{"compound": "Cu2O3Sr", "space_group": "#65", "method": "PBEsol", "lattice constant a [Å]": 3.917, "lattice constant b [Å]": 11.41, "lattice constant c [Å]": 3.491, "observed": "a = 3.931, b = 11.563, c = 3.493 Å (powder, diffraction, on the paper's own axes)"}
{"compound": "C4Si3", "space_group": "#44", "system": "Ga at the Si position (site 6 of 6), 8.33% Ga substitution", "method": "r²SCAN", "lattice constant a [Å]": 2.960, "lattice constant b [Å]": 3.024, "lattice constant c [Å]": 31.10, "mean distance from the doped site to its 4 nearest neighbours [Å]": 1.962, "change in volume per atom [%]": 1.352}
{"compound": "Al5CoNi2Ru2", "space_group": "#99", "method": "r²SCAN", "lattice constant a [Å]": 2.948, "lattice constant c [Å]": 14.19}
{"compound": "Ba3O9Ta2Ti", "space_group": "#164", "system": "N at the O position (next to 2 Ta), substituted fraction x = 1/27", "method": "r²SCAN", "lattice constant a [Å]": 5.751, "lattice constant c [Å]": 7.048, "mean distance from the doped site to its 2 nearest neighbours [Å]": 1.980, "change in volume per atom [%]": 0.044}
{"compound": "tetragonal O4TiZn2", "system": "Ge at the Zn position (6-fold site), substituted fraction x = 1/8", "method": "r²SCAN", "lattice constant a [Å]": 6.043, "lattice constant c [Å]": 8.417, "mean distance from the doped site to its 6 nearest neighbours [Å]": 2.174, "change in volume per atom [%]": 1.887}
{"compound": "stannite-type CdCu2SnTe4", "system": "Ti at the Cd position, substituted fraction x = 1/4", "method": "r²SCAN", "lattice constant a [Å]": 6.252, "lattice constant c [Å]": 12.36, "mean distance from the doped site to its 4 nearest neighbours [Å]": 2.668, "change in volume per atom [%]": -0.152}
{"compound": "CdPb4S3Se2", "space_group": "#107", "method": "r²SCAN", "lattice constant a [Å]": 4.236, "lattice constant c [Å]": 29.73, "density [g/cm³]": 7.443, "mean distance to the nearest neighbour [Å]": 2.826, "shortest distance between two atoms [Å]": 2.666}
{"compound": "Y4IrAg3", "space_group": "P4/mmm", "method": "r²SCAN", "lattice constant a [Å]": 3.536, "lattice constant c [Å]": 14.59, "density [g/cm³]": 7.936, "mean distance to the nearest neighbour [Å]": 3.063, "shortest distance between two atoms [Å]": 2.980}
{"compound": "As2In7Sb5", "space_group": "#12", "system": "Si at the As position, substituted fraction x = 1/6", "method": "r²SCAN", "lattice constant a [Å]": 7.182, "lattice constant b [Å]": 4.166, "lattice constant c [Å]": 25.03, "mean distance from the doped site to its 6 nearest neighbours [Å]": 2.818, "change in volume per atom [%]": -0.206}
{"compound": "FeIrRuSi", "space_group": "#216", "system": "Au at the Ru position, 12.5% Au substitution", "method": "PBEsol", "lattice constant a [Å]": 5.895, "mean distance from the doped site to its 8 nearest neighbours [Å]": 2.609, "change in volume per atom [%]": 1.098}
{"compound": "Ge7Ni12Pd2", "space_group": "#174", "method": "r²SCAN", "lattice constant a [Å]": 10.02, "lattice constant c [Å]": 2.955}
{"compound": "IrNi3B2", "system": "(100) film, about 11 Å thick ({111} on the underlying cubic axes)", "method": "PBEsol", "lattice constant a [Å]": 3.506, "lattice constant b [Å]": 6.031, "mean distance to the nearest neighbour [Å]": 2.077, "height between the outermost atoms [Å]": 9.841}
{"compound": "CrFe4Rh", "space_group": "#216", "method": "PBEsol", "remark": "doubtful", "lattice constant a [Å]": 6.510}
{"compound": "AuCoSn4", "system": "thin (10-10)-oriented layer, roughly 8 Å in thickness, corresponding to a {211} face of the cubic parent", "method": "PBEsol", "lattice constant a [Å]": 4.466, "lattice constant b [Å]": 22.70, "mean distance to the nearest neighbour [Å]": 2.608, "height between the outermost atoms [Å]": 6.792}
{"compound": "TaNb7N4", "space_group": "P3m1", "system": "B substituting for N (site 2 of 4), 1 in 16", "method": "r²SCAN", "lattice constant a [Å]": 3.125, "lattice constant c [Å]": 19.46, "mean distance from the doped site to its 6 nearest neighbours [Å]": 2.202, "change in volume per atom [%]": 0.466}
{"compound": "MoPt4", "space_group": "#12", "system": "Zn at the Pt position, substituted fraction x = 1/24", "method": "r²SCAN", "lattice constant a [Å]": 8.805, "lattice constant b [Å]": 3.900, "lattice constant c [Å]": 6.221, "mean distance from the doped site to its 12 nearest neighbours [Å]": 2.771, "change in volume per atom [%]": -0.222}
{"compound": "C3GeSi3Sn", "space_group": "#5", "system": "N at the C position (site 4 of 4), substituted fraction x = 1/12", "method": "r²SCAN", "lattice constant a [Å]": 10.75, "lattice constant b [Å]": 4.812, "lattice constant c [Å]": 9.601, "change in volume per atom [%]": 0.924}
{"compound": "CdMg3O4", "space_group": "#65", "method": "HSE06", "lattice constant a [Å]": 6.178, "lattice constant b [Å]": 8.710, "lattice constant c [Å]": 3.069}
{"compound": "Pt14VZn", "space_group": "#123", "method": "r²SCAN", "lattice constant a [Å]": 5.522, "lattice constant c [Å]": 7.860}
{"compound": "Cr2FeKO8", "space_group": "#12", "method": "r²SCAN", "remark": "not the ground state", "lattice constant a [Å]": 8.631, "lattice constant b [Å]": 5.486, "lattice constant c [Å]": 7.670}
{"compound": "NbRh", "space_group": "#123", "method": "r²SCAN", "lattice constant a [Å]": 2.852, "lattice constant c [Å]": 3.845, "density [g/cm³]": 10.40, "mean distance to the nearest neighbour [Å]": 2.786, "shortest distance between two atoms [Å]": 2.786, "observed": "a = 2.842, c = 3.809 Å (diffraction)"}
{"compound": "Ge2KRb3Zn2", "space_group": "#6", "system": "Cs at the Rb position (site 3 of 3), substituted fraction x = 1/12", "method": "r²SCAN", "lattice constant a [Å]": 6.560, "lattice constant b [Å]": 6.322, "lattice constant c [Å]": 6.901, "mean distance from the doped site to its 15 nearest neighbours [Å]": 3.938, "change in volume per atom [%]": 0.716}
{"compound": "Hf2MoZn2", "space_group": "#65", "method": "r²SCAN", "lattice constant a [Å]": 3.658, "lattice constant b [Å]": 14.37, "lattice constant c [Å]": 3.369}
{"compound": "YScPt2", "space_group": "P21/m", "method": "r²SCAN", "lattice constant a [Å]": 5.736, "lattice constant b [Å]": 4.523, "lattice constant c [Å]": 6.573}
{"compound": "BeCd4Se5", "space_group": "#82", "system": "As at the Se position (next to 4 Cd), substituted fraction x = 1/15", "method": "r²SCAN", "lattice constant a [Å]": 9.386, "lattice constant c [Å]": 5.899, "mean distance from the doped site to its 4 nearest neighbours [Å]": 2.607, "change in volume per atom [%]": 0.040}
{"compound": "Pt2Si3", "space_group": "P63/mmc", "system": "Re substituting for Pt, 6.25% Re", "method": "r²SCAN", "lattice constant a [Å]": 3.896, "lattice constant c [Å]": 12.09, "mean distance from the doped site to its 8 nearest neighbours [Å]": 2.506, "change in volume per atom [%]": -0.061}
{"compound": "PtSiY", "space_group": "#62", "method": "r²SCAN", "lattice constant a [Å]": 7.022, "lattice constant b [Å]": 4.275, "lattice constant c [Å]": 7.443}
{"compound": "LiNaO2Zn", "space_group": "#156", "system": "In at the Zn position, substituted fraction x = 1/9", "method": "r²SCAN", "lattice constant a [Å]": 3.300, "lattice constant c [Å]": 5.846, "mean distance from the doped site to its 4 nearest neighbours [Å]": 2.118, "change in volume per atom [%]": 3.089}
{"compound": "GeSi4Sn5", "space_group": "#8", "system": "B at the Si position (next to 4 Sn), substituted fraction x = 1/12", "method": "r²SCAN", "lattice constant a [Å]": 7.311, "lattice constant b [Å]": 21.09, "lattice constant c [Å]": 4.220, "mean distance from the doped site to its 4 nearest neighbours [Å]": 2.319, "change in volume per atom [%]": -2.656}
{"compound": "TiVCrMn", "space_group": "P4mm", "method": "r²SCAN", "lattice constant a [Å]": 2.917, "lattice constant c [Å]": 5.925}
{"compound": "IrMg4Zn", "space_group": "#140", "system": "Cu at the Ir position, substituted fraction x = 1/8", "method": "r²SCAN", "lattice constant a [Å]": 6.441, "lattice constant c [Å]": 11.04, "mean distance from the doped site to its 10 nearest neighbours [Å]": 2.722, "change in volume per atom [%]": 0.125}
{"compound": "Br4CaSn", "space_group": "#12", "method": "r2SCAN+rVV10", "lattice constant a [Å]": 14.49, "lattice constant b [Å]": 4.250, "lattice constant c [Å]": 7.463}